Calculated properties

When zinc blende InSb (uniaxial strain ∥ [111]: +1.2%) is calculated with DFT (r2SCAN), the mean atomic volume is 35.5 A^3/atom. Experiment gives unstrained InSb (F-43m) a volume of 34.12 Å³/atom (diffraction).

When Ti3ZrO8 (space group No. 21) (uniaxial strain ∥ [010]: +1%) is calculated with rigid-ion Morse (force field), the mean atomic volume is 12.2 A^3/atom.

We ran PET-OMat-S (machine-learned potential) on Zn3CdMg2O6 (space group No. 47) (ε_biax = +1.6% in the (001) plane) and found that its mean atomic volume is 10.9 A^3/atom.

We ran DFT (PBEsol) on Cs4RbF3Br2 (space group No. 123) and found that its mean atomic volume is 28.1 A^3/atom.

We ran DFT (PBE) on VWNbSi6 (space group No. 107) and found that its mean atomic volume is 13.8 A^3/atom.

We ran optB88-vdW on anatase-type ZrO2 (space group I41/amd) and found that its mean atomic volume is 14.6 A^3/atom. When ZrO2 (P21/c) is measured, the volume is 11.70 Å³/atom (diffraction).

When TiSO5 (space group No. 62) (pressure: 6 GPa) is calculated with TPSS, the mean atomic volume is 13.3 A^3/atom. Experiment gives TiSO5 (Pnma) at ambient pressure a volume of 12.95 Å³/atom (298 K, diffraction).

When SrTiO3 (space group R3m) is calculated with rigid-ion Morse (force field) (remark: doubtful), the mean atomic volume is 12.1 A^3/atom. As measured, SrTiO3 (Pm-3m) has a volume of 11.85 Å³/atom (diffraction).

When ScBSb2 (space group No. 156) is calculated with DFT (r2SCAN), the mean atomic volume is 23.1 A^3/atom.

We ran DFT (PBE) on Co4GeSi3 (space group R3) (+2% uniaxial strain along [11-20]) and found that its mean atomic volume is 11.4 A^3/atom.

When TiZrPb2O6 (space group No. 107) (ε_biax = -1.6% in the (001) plane) is calculated with DFT (PBEsol), the mean atomic volume is 13.3 A^3/atom.

We ran SevenNet-0 (machine-learned potential) on TiZrSi4 (space group No. 38) and found that its mean atomic volume is 15.7 A^3/atom.

When Co2PtSi6 (space group Immm) is calculated with MACE-MPA-0 (machine-learned potential), the mean atomic volume is 14.0 A^3/atom.

We ran DFT (PBE) on PtNiGe (space group I-4m2) (-2.25% biaxial strain in the (001) plane) and found that its mean atomic volume is 15.3 A^3/atom.

When zinc blende ZnS is calculated with WC, the mean atomic volume is 19.6 A^3/atom. In experiments on it, the volume is 19.84 Å³/atom (diffraction).

When Mg4V6WO16 (space group I-43m) is calculated with PBE+U, the mean atomic volume is 15.4 A^3/atom.

We ran r2SCAN+rVV10 on 1T-SnSe2 (space group P-3m1) and found that its mean atomic volume is 26.3 A^3/atom. When it is measured, the volume is 25.73 Å³/atom (diffraction).

We ran DFT (PBEsol) on cubic perovskite CaTlF3 and found that its mean atomic volume is 17.4 A^3/atom.

We ran vdW-DF-C09 on InLiO2 (space group No. 194) and found that its mean atomic volume is 13.9 A^3/atom.

We ran DFT (LDA) on rutile WO2 (space group No. 136) and found that its mean atomic volume is 10.8 A^3/atom. When WO2 (P21/c) is measured, the volume is 11.09 Å³/atom (diffraction).

When PtTe2 (space group P-3m1) is calculated with WC, the mean atomic volume is 24.4 A^3/atom. Experiment gives it a volume of 24.43 Å³/atom (diffraction).

We ran MACE-MPA-0 (machine-learned potential) on Ga4NPAs2 (space group No. 160) and found that its mean atomic volume is 20.0 A^3/atom.

We ran DFT (r2SCAN) on SnTiCa2O6 (space group No. 123) and found that its mean atomic volume is 12.3 A^3/atom.

When WS2 (space group P63/mmc) (-2% biaxial strain in the (0001) plane) is calculated with CHGNet 0.3.0+D3(BJ) (machine-learned potential), the mean atomic volume is 17.4 A^3/atom. In the lab, unstrained WS2 (P63/mmc) shows a volume of 17.68 Å³/atom (diffraction).